DFT results

crystal, space group, case, theory, remark, volume per atom [Å3/atom], expt.
MoP, P63/mmc, -, LDA, -, 14.0, MoP (P-6m2): volume 14.35 Å³/atom (diffraction)
Al6InYO12, P1, -, r2SCAN, -, 10.8, -
Ti2WNbO8, Pm, -, PET-OMat-S (machine-learned potential), -, 11.5, -
CuCo, P-6m2, "ε_[11-20] = -1%, uniaxial", LDA, -, 10.6, -
GeSi5N8, R-3m, -1% biaxial strain in the (0001) plane, PBEsol, -, 8.4, -
ThIrPb, P-62m, -, PET-OMat-S (machine-learned potential), -, 23.9, -
β-Sc3LaB4O12, -, -, PBEsol, -, 11.1, Sc3LaB4O12 (Cc): volume 11.10 Å³/atom (diffraction)
CuAgO2, C2/m, "(001) biaxial strain, ε = -2%", PBE+rVV10L, -, 12.1, unstrained CuAgO2 (R-3m): volume 12.39 Å³/atom (diffraction)
SnSi5, P3m1, -, GFN1-xTB (tight binding), -, 23.4, -
Sc5Al3N8, Pm, -2.4% biaxial strain in the (001) plane, PBE, -, 10.0, -
CuRh3, Pmmm, -, PET-OMat-S (machine-learned potential), -, 13.6, -
Al2AgNiRu, I4mm, -, PBE, -, 14.3, -
HgMnSSe, P3m1, at p = 0.5 GPa, PBEsol, -, 24.7, -
CdI2-type iron dibromide, P-3m1, -, rev-vdW-DF2, -, 24.3, "volume 25.63 Å³/atom (293 K, diffraction)"
HgS, P63mc, started as P63mc (form 2), PET-OMat-S (machine-learned potential), -, 27.0, HgS (F-43m): volume 25.05 Å³/atom (diffraction)
LiMn, Pm-3m, -, PBE, not the ground state, 14.7, -
TiTaSi4, P21/m, -, PET-OMAD-S (machine-learned potential), -, 14.2, -
MgCd2ZnO4, Cm, -2.25% uniaxial strain along [100], PBEsol, -, 13.8, -
SnTaSe4, P-6m2, -, PBE+D3(BJ), -, 22.8, -
wurtzite carborundum, -, initialized in the wurtzite phase, Tersoff (force field), -, 9.8, volume 10.34 Å³/atom (diffraction)
tetragonal perovskite potassium metaniobate, -, "ε_[100] = +1.6%, uniaxial", PBE, -, 13.5, unstrained KNbO3 (P4mm): volume 12.98 Å³/atom (diffraction)
Al2NiHf, I4/mmm, at p = 4.5 GPa, MACE-MPA-0 (machine-learned potential), -, 14.8, -
LaNi3B2, P6/mmm, -, MACE-MPA-0 (machine-learned potential), -, 12.0, -
RbBiO2, R-3m, -, WC, -, 18.5, -